First-principles data

DFT-PBE run on SnSi3O8 in Immm finished: mean electron mass = 0.34 m_e
SevenNet-l3i5 (machine-learned potential) run on Ti3Zr3Hf2N8 in No. 10, biaxial ε_∥ = -3%, (001) plane finished: energy relative to the unstrained cell = 36.65 meV/atom, mean in-plane stress, positive in tension = -18.98 GPa
MEAM (force field) run on 4H-SiC, biaxial ε_∥ = +1.5%, (0001) plane finished: volume = 10.6 Å³/atom; vs expt.: unstrained SiC (R3m): volume = 10.35 Å³/atom (diffraction)
PET-OMat-S (machine-learned potential) run on MoWN2 in No. 164 finished: lowest optical phonon at the zone centre (negative if imaginary) = 131.9 cm⁻¹
PW91 run on cubic ZrN finished: density of states within about 0.2 eV of the Fermi level = 0.329 states/eV per atom, mean Fermi velocity = 10.29 10⁵ m/s
HSEsol run on ZrTe2, atomically thin sheet (remark: doubtful: this k-mesh is coarse for a metal) finished: work function = 4.91 eV
DFT-PBEsol run on TiY3O6 in No. 189, +2.25% biaxial strain in (0001), no Poisson relaxation finished: density of states within about 0.2 eV of the Fermi level = 0.473 states/eV per atom, spin polarisation near the Fermi level = 71.35 %, largest spin moment on one atom = 0.505 μB, energy relative to the unstrained cell = 10.83 meV/atom, mean in-plane stress, positive in tension = 4.646 GPa
PBE+D3(BJ) run on AuAlNCl in R3m, on the lattice of AgAlNCl finished: mean distance to the nearest neighbour = 2.086 Å, mean distance from the Au site to its 3 nearest neighbours = 2.200 Å